## ordered Ba0.5Sr0.5CuSF (space group P4mm, #99), neutral V_Cu center, 32-site supercell
HSE06 results
theoretical widest gap near the Fermi level: 2.904 eV
theoretical gap between filled and empty levels: 0.000 eV

## FeLaO6SnSr (space group Pc, #7), Mn_Fe center, 1 out of 4
AM05 results
remark: not the ground state; doubtful: the moment doesn't fit the electron count, so bands are partly filled on this k-mesh
net spin moment of the cell: 18.64 μB
largest spin moment on one atom: 3.873 μB

## Cr2Mn3V (space group P4/mmm, #123), Mo_Cr center, 1 out of 8
r2SCAN+rVV10 results
density of states within about 0.4 eV of the Fermi level: 1.152 states/eV per atom

## Ga3PtY4 (space group P1, #1), neutral Ga_Y center (next to 3 Ga and 4 Pt), 32-site supercell
HSE06 results
density of states within about 0.4 eV of the Fermi level: 0.534 states/eV per atom

## barium monosilicide (space group Pnma, #62)
SevenNet-0 (machine-learned potential) results
volume: 31.8 Å³/atom
measured: BaSi (Cmcm): volume 30.97 Å³/atom (diffraction)

## AlNiTi2 (space group P4/mmm, #123)
mBEEF results
density of states within about 0.4 eV of the Fermi level: 1.030 states/eV per atom

## orthorhombic magnesium tin nitride
HSE06 results
lattice constant a: 5.902 Å
lattice constant b: 6.867 Å
lattice constant c: 5.461 Å
density: 5.133 g/cm³
mean distance to the nearest neighbour: 2.064 Å
shortest distance between two atoms: 2.055 Å

## CuSbTi (space group I4/mmm, #139)
r2SCAN results
density of states within about 0.2 eV of the Fermi level: 0.535 states/eV per atom

## VAlO3 (space group P21/m)
HISS results
remark: not the ground state; doubtful
mean electron mass: 4.24 m_e

## S4SnTe (space group Pmn21, #31)
r2SCAN+D3(BJ) results
volume: 23.9 Å³/atom

## CaMg3Sr2(110) (space group P4/mmm, #123), 8.6 Å thick film
PBEsol results
surface energy: 0.57 J/m2

## ordered MoTe1.25Se0.5S0.25, free-standing 2D crystal
LDA results
remark: doubtful
ionization energy: 5.24 eV

## ordered Hf0.75Ti0.25S0.5Se1.5 (space group C2, #5), free-standing 2D crystal, 2-layer slab
r2SCAN+D3(BJ) results
ionization energy: 5.91 eV

## F14In2LuSc3 (space group Imm2, #44)
r2SCAN results
mean distance from Lu to its 7 nearest neighbours: 2.173 Å

## ordered AlP0.25As0.25Sb0.5(11-20) (space group P3m1, #156), 8.3 Å thick film
HSE06 results
ionization energy: 5.52 eV

## AuCoIn2Sb2(11-20) (space group R-3m, #166), 8.9 Å thick film
r2SCAN+rVV10 results
theoretical band gap: 0.00 eV

## Cr2Mn(0001) (space group P-3m1, #164), 12.2 Å thick film
vdW-DF3-opt1 results
remark: doubtful
theoretical band gap: 0.00 eV

## Sc2InN (space group Cmcm), neutral Sc vacancy (4-fold site), 32-atom cell
HSE06 results
density of states within about 0.4 eV of the Fermi level: 0.383 states/eV per atom

## C2Co2Sr (space group I4/mmm, #139), Mn_Co center, 1 out of 10
PET-OMat-S (machine-learned potential) results
substitution energy: -0.41 eV

## Fe2Mn2NiPd2 (space group I4mm, #107)
MACE-MPA-0 (machine-learned potential) results
energy of formation: 0.00 eV/atom

## AuBiMg2Pd4 (space group R-3m, #166)
HSE06 results
density of states within about 0.2 eV of the Fermi level: 0.288 states/eV per atom

## Mg3O7Zn4 (space group R3, #146), neutral V_O center (site 3 of 3), 28-site supercell
r2SCAN results
mean outward shift of the defect site's first shell of neighbours: -0.104 Å
largest shift of a host atom: 0.261 Å

## ordered Sr0.7Ca0.3(001) (space group P-1, #2), 10.2 Å thick film
PET-MAD-S 1.6 (machine-learned potential) results
surface energy: 0.48 J/m2

## Ca5Mg4Al (space group P4/mmm), neutral Ca vacancy (site 1 of 3), 40-atom cell
r2SCAN results
density of states within about 0.4 eV of the Fermi level: 0.708 states/eV per atom